Simulation summary

| Formula | Space group | Case | Theory | Remark | Result | experiment |
|---|---|---|---|---|---|---|
| MnO₃Ti-II | - | +1.5% biaxial strain in the (0001) plane | r²SCAN | - | largest spin moment on one atom 4.458 μB; energy relative to the unstrained cell 4.849 meV/atom; mean in-plane stress, positive in tension 5.108 GPa | unstrained MnO3Ti (R3c): ordered moment 3.9 μB (for Mn, at 2 K, by neutron diffraction) |
| Ag₄Fe₂K₂O₅ | No. 14 | - | r²SCAN | - | largest spin moment on one atom 3.530 μB | - |
| CrO₂Pt | No. 12 | +2% biaxial strain in the (010) plane | PBEsol | doubtful: the result may have an error that comes from the set-up or the analysis | largest spin moment on one atom 2.177 μB | - |
| Ca₆CoNiO₁₂Ti₂ | No. 155 | - | PBE | - | largest spin moment on one atom 2.468 μB | - |